With PBEsol, we obtain for Sr4HfNb3O12 in P-1 a mean atomic volume of 13.0 Å³ per atom.
With PBEsol, we obtain for CrWMo2O12 in P4 a mean atomic volume of 13.2 Å³ per atom.
Calculations on copper antimonide (Cu2Sb) in No. 129 with PBE yield a mean atomic volume of 16.6 Å³ per atom. Measurements on it find a volume of 16.28 Å³/atom (diffraction).
With rigid-ion Morse (force field), we obtain for Mg2SiGeO6 in No. 8 a mean atomic volume of 10.7 Å³ per atom.
With rev-vdW-DF2, we obtain for lead tin oxide (PbSnO2) in No. 99 a mean atomic volume of 19.0 Å³ per atom.
Calculations on tungsten titanium oxide (WTiO4) in No. 14 with PBE yield a mean atomic volume of 11.1 Å³ per atom.
Calculations on PtNiSi2 in Pmn21 with MACE-MPA-0 (machine-learned potential) yield a mean atomic volume of 13.8 Å³ per atom.
With PBEsol, we obtain for Cs2In2Br3F3 in No. 160 a mean atomic volume of 28.1 Å³ per atom.
Calculations on InSbSe3 in No. 160 with PET-OMAD-S+D3(BJ) (machine-learned potential) yield a mean atomic volume of 24.1 Å³ per atom.
With PBE+D3(BJ), we obtain for ScInNb2S4Se4 in No. 8 a mean atomic volume of 22.0 Å³ per atom.
With PBE, we obtain for Mg2Zn2SiGeO8 in No. 44 a mean atomic volume of 10.2 Å³ per atom.
Calculations on magnesium cadmium zinc telluride (MgCdZnTe3) in No. 156 with PBE yield a mean atomic volume of 33.4 Å³ per atom.
With PBEsol, we obtain for scandium gallium nitride (Sc3GaN4) in No. 221 a mean atomic volume of 10.8 Å³ per atom.
Calculations on scandium aluminum indium nitride (Sc3AlIn2N6) in No. 25 with PBEsol yield a mean atomic volume of 11.3 Å³ per atom.
With PET-OMat-S (machine-learned potential), we obtain for Ge2Bi2S5 in Cm a mean atomic volume of 25.9 Å³ per atom.
With PBE, we obtain for Pb4SeS3 in No. 221 a mean atomic volume of 28.2 Å³ per atom.
With MACE-MPA-0 (machine-learned potential), we obtain for Hf2Cd intermetallic in No. 139 a mean atomic volume of 22.1 Å³ per atom.
With PBEsol+D3, we obtain for CaSiO3 in No. 167 a mean atomic volume of 13.3 Å³ per atom. In the lab, CaSiO3 (P-1) shows a volume of 12.56 Å³/atom (diffraction).
Calculations on Ag3PS3 in R3c with PBEsol yield a mean atomic volume of 20.0 Å³ per atom.
With PET-OMat-S (machine-learned potential), we obtain for Hf2TiCN2 in No. 139 a mean atomic volume of 11.3 Å³ per atom.
With PBE, we obtain for chromium molybdenum tungsten nitride (Cr4Mo3WN8) in No. 164 (remark: doubtful) a mean atomic volume of 9.2 Å³ per atom.
Calculations on hafnium zirconium titanium nitride (HfZrTiN3) in No. 44 with PET-OMAD-S (machine-learned potential) yield a mean atomic volume of 10.9 Å³ per atom.
With Stillinger-Weber (force field), we obtain for Cd2Hg2S3Se in No. 156 a mean atomic volume of 25.7 Å³ per atom.
Calculations on Hf5GeN8 in No. 166 with PET-OMat-S+D3(BJ) (machine-learned potential) yield a mean atomic volume of 12.7 Å³ per atom.
With r²SCAN, we obtain for scandium tantalum niobium oxide (Sc2TaNbO8) in No. 8 a mean atomic volume of 12.7 Å³ per atom.
With PBE, we obtain for AgPt intermetallic in No. 123 a mean atomic volume of 16.5 Å³ per atom.
Calculations on ZrGeO4 in No. 22 with PBEsol yield a mean atomic volume of 12.5 Å³ per atom. Experiment gives ZrGeO4 (I41/a) a volume of 10.41 Å³/atom (diffraction).
With PBE, we obtain for lanthanum titanium silicide (LaTiSi2) in No. 31 a mean atomic volume of 20.0 Å³ per atom.
Calculations on yttrium scandium aluminum nitride (Y2ScAl3N6) in No. 12 with r²SCAN+rVV10 yield a mean atomic volume of 10.9 Å³ per atom.
Calculations on indium gallium arsenide (In2Ga3As5) in No. 5 with vdW-DF yield a mean atomic volume of 27.9 Å³ per atom.
With EAM (force field), we obtain for MoTi in Pm-3m a mean atomic volume of 16.4 Å³ per atom.
With PET-OMAD-S+D3(BJ) (machine-learned potential), we obtain for WMoS2Te2 in No. 8 a mean atomic volume of 20.0 Å³ per atom.